Formula, Symmetry, Case, Functional, Remark, Volume [Å³ per atom], experiment
thenardite (sodium sulfate), -, biaxially strained by +3% in the (001) plane, PBEsol, -, 13, unstrained Na2SO4 (Fddd): volume = 12.67 Å³/atom (diffraction)
ordered PbSe0.25Te0.75, C2/m, -, LDA, -, 32, -
Mn2O5Sr, C2, -, PBE+U, -, 12, -
B2 CdEr, -, -, LDA, -, 24, -
NiCo3, Pm-3m, -, PBEsol, -, 10, -
ordered Sn0.5Ge0.5S, P4mm, -, r2SCAN+rVV10, -, 23, -
CaMnSe3, I4/m, +0.75% biaxial strain in the (110) plane, PBE, not the ground state, 23, -
MgO10Sn4Zn, Amm2, -, rigid-ion Morse (force field), -, 13, -
GeSn5N8, Pm, -, PET-OMat-S (machine-learned potential), -, 16, -
CaGa2P2, R-3m, -, PET-OMat-S (machine-learned potential), -, 21, -
In2OTe, R-3m, -, SevenNet-0 (machine-learned potential), -, 21, -
wurtzite boron phosphide, P63mc, -, PBE, -, 12, BP (F-43m): volume = 11.68 Å³/atom (diffraction)